Calculated properties

Measurements on Cu2ZnSnS4 (I-4) find a volume of 20.02 Å³/atom (293 K, diffraction). Within HSE06, stannite CZTS is found to have a V/N of 20.2 Å^3/atom. Within HSE12s, Zr2Zn3Al (Pmm2, orthorhombic) is found to have a V/N of 17.6 Å^3/atom. Measurements on Pt3Mg (P4/mmm) find a volume of 14.00 Å³/atom (diffraction). Pt3Mg (Pm-3m, cubic) was studied in r2SCAN, where its V/N equals 15.2 Å^3/atom. When InNbO4 (P2/c) at ambient pressure is measured, the volume is 11.96 Å³/atom (diffraction). wolframite-type indium niobate (under 8 GPa) was studied in HSE06, where its V/N equals 11.5 Å^3/atom. Within r2SCAN, LaLuZrGa2 (I-4m2, tetragonal) is found to have a V/N of 24.9 Å^3/atom. Within r2SCAN, Ga3PBi2 (P3m1, trigonal) is found to have a V/N of 27.9 Å^3/atom. Within HSE06, RuCuAl2 (P63mc, hexagonal) is found to have a V/N of 14.4 Å^3/atom. Within r2SCAN, Fe4GaZn (P-1) is found to have a V/N of 12.2 Å^3/atom. Within PBEsol, potassium hydrogen sulfide (KHS) (P21/m, monoclinic) is found to have a V/N of 22.3 Å^3/atom. Within HSE06, NbV5 (P-3m1, trigonal) is found to have a V/N of 13.9 Å^3/atom. Within HSE06, ZrNbIn (I4mm, tetragonal) is found to have a V/N of 20.7 Å^3/atom. Within mBEEF, BaMgAsH (P3m1) is found to have a V/N of 22.9 Å^3/atom. CdHgSeTe (Pm, monoclinic) was studied in r2SCAN, where its V/N equals 32.2 Å^3/atom. Within HSE06, CsKPbF6 (P3m1, trigonal) is found to have a V/N of 19.2 Å^3/atom. Within r2SCAN, CrAl3 (I4/mmm) is found to have a V/N of 14.7 Å^3/atom. CaLa2Se3 (P-3m1, trigonal) was studied in PET-OMat-S (machine-learned potential), where its V/N equals 27.9 Å^3/atom.